DFT results

With PBEsol, we obtain for Nb5Ru [P4/mmm] a formation energy of -0.13 eV per atom.

With r2SCAN, we obtain for InAlPAs [R3m, no. 160] a formation energy of -0.51 eV per atom.

Calculations on HfZrN2Se [C2/m, no. 12] with r2SCAN+D3(BJ)+SOC yield a formation energy of -1.93 eV per atom.

Calculations on HfZrAg2 [P4mm, no. 99] with LDA yield a formation energy of -0.17 eV per atom.

Calculations on Ti3C2 [R3m, no. 160] with PBEsol yield a formation energy of -0.78 eV per atom.

Calculations on Nd3SiN [Pm-3m, no. 221] with MACE-MPA-0 (machine-learned potential) yield a formation energy of -0.80 eV per atom.

Calculations on Ta6CN2 [P312, no. 149] with HSE06 yield a formation energy of -0.96 eV per atom.

Calculations on Ca2TaN3 [C2/c, no. 15] with r2SCAN yield a formation energy of -1.47 eV per atom.

With MS-B86bl, we obtain for Zr4AlAsN2 [P-6m2] a formation energy of -1.21 eV per atom.

Calculations on Cd3Mg2S5 [I-4m2, no. 119] with HSE06 (remark: doubtful: it includes the strain energy of another functional's geometry) yield a formation energy of -1.06 eV per atom.

Calculations on La3As2Bi [P-3m1] with MACE-MPA-0 (machine-learned potential) yield a formation energy of -1.39 eV per atom.

With PBEsol+D3(BJ), we obtain for MgCdSn2As4 [I-4, no. 82] a formation energy of -0.13 eV per atom.

With LDA, we obtain for NaAlHfO4 [I-4, no. 82] a formation energy of -3.14 eV per atom.

Calculations on CoNiZn2 [P4/mmm, no. 123] with SevenNet-0 (machine-learned potential) (remark: doubtful: it relaxed to a cell whose proportions differ from the given one's by over 8%) yield a formation energy of -0.13 eV per atom.

Calculations on PdAu3 [I4/mmm, no. 139] with r2SCAN yield a formation energy of -0.10 eV per atom. Measurements on PdAu3 (alloy, Fm-3m) find a formation enthalpy of -32 kJ/mol (298 K, direct reaction calorimetry).

Calculations on Cs3Ag2Br [P4/mmm, no. 123] with PBEsol yield a formation energy of -0.50 eV per atom.